Computed values

Compound & Symmetry & Case & experimental value & Theory & Calculated minimum direct band gap [eV] \\
\hline
cubic trilithium antimonide (Li3Sb) & Pm-3n, cubic & - & Li3Sb (Fm-3m): smallest direct gap = 3.1 eV (film, optical) & sX-LDA & 0.643 \\
MgLa2HfO6 & C2/m & - & - & DD-RSH-CAM & 6.872 \\
SnSi7 & R3m & - & - & hybrid DFT (HSE06) & 1.079 \\
monoclinic AlBN2 & Pm, monoclinic & +1.2% biaxial strain in the (100) plane & - & DD-PBE0 & 5.020 \\